Calculated properties

crystal & symmetry & system & theory & remark & result & expt. \\
\hline
Ni$_{4}$Ag & Immm & - & PBEsol+DMFT & - & largest long-lived d-shell local moment in the paramagnetic state 0.387 Bohr magnetons; maximum equal-time d-shell moment 1.037 Bohr magnetons; mass enhancement factor 2.545 & - \\
Be2Zn3Se3TeS & Cm & - & DFT (PBEsol) & - & computed energy gap 1.97 eV & - \\
SrCu$_{2}$O$_{3}$ & Pmmn & uniaxial strain ε = -1% along [001] & DFT (PBEsol) & without LO-TO splitting & maximum zone-center phonon frequency (no LO-TO splitting) 616 cm-1 & - \\
ordered HgS$_{0.8}$Te$_{0.2}$ & I$\bar{4}$m2 & constrained to the Cd$_{5}$S$_{4}$Te lattice & HISS & - & computed energy gap 0.33 eV & - \\
KZrF5 & Immm & -1% biaxial strain in the (001) plane & PET-MAD-S 1.6 (machine-learned potential) & - & volume 19.7 Å³ per atom & unstrained KZrF5 (P-1): volume 13.64 Å³/atom (293 K, diffraction) \\
In$_{6}$P$_{4}$SbAs & Cm & (010) in-plane biaxial strain of +1.5% & SevenNet-0 (machine-learned potential) & - & volume 29.0 Å³ per atom & - \\
TaNb$_{5}$S$_{6}$ & P$\bar{3}$1m & - & r2SCAN meta-GGA & - & E$_{f}$ -1.05 eV atom⁻¹ & - \\
MgCN2 & R-3m & +2% biaxial strain in the (11-20) plane & PBE0 & - & computed energy gap 5.58 eV & - \\
Si$_{5}$C & P3m1 & (0001) in-plane biaxial strain of +0.8% & HSE06 hybrid DFT & - & electronic DOS in a window of about ±0.2 eV centered on the Fermi energy 0.015 states/eV per atom; energy difference ΔE with respect to the unstrained lattice 1.586 meV atom⁻¹; mean biaxial stress (tension positive) 1.873 GPa & - \\
ordered Ga$_{0.2}$Al$_{0.8}$N & Imm2 & - & DFT (PBEsol) & - & bulk modulus B 199 GPa & - \\
MgPb$_{2}$S$_{2}$Se & I4/mmm & - & r2SCAN meta-GGA & doubtful: two programs disagree under PBEsol & extinction coefficient k at 589 nm 0.267 & - \\
4H(a)-TaSe$_{2}$ & - & (0001) in-plane biaxial strain of -2% & r2SCAN+D3(BJ) & - & lowest optical-branch frequency at the BZ center (negative for an imaginary mode) 14.72 cm-1 & - \\
PtZnAgSb & F$\bar{4}$3m & - & DFT-LDA & - & electronic DOS in a window of about ±0.2 eV centered on the Fermi energy 0.564 states/eV per atom; mean carrier speed at the Fermi energy 5.558 10⁵ m/s & - \\
CdZn4S3Te2 & R3m & -1.5% biaxial strain in the (11-20) plane & r2SCAN meta-GGA & - & volume 23.8 Å³ per atom & - \\
Sr$_{2}$HfSe$_{4}$ & I4/mmm & - & r2SCAN meta-GGA & - & calculated density 5.390 g/cm³; mean nearest-neighbor separation 2.714 Å; length of lattice vector a 5.120 Å; unit-cell edge length c 15.74 Å; average of the 9 shortest interatomic distances from the Sr site 3.457 Å & - \\
half-Heusler VRuSb & F-43m & - & DFT (PBEsol) & without LO-TO splitting & maximum zone-center phonon frequency (no LO-TO splitting) 241 cm-1 & - \\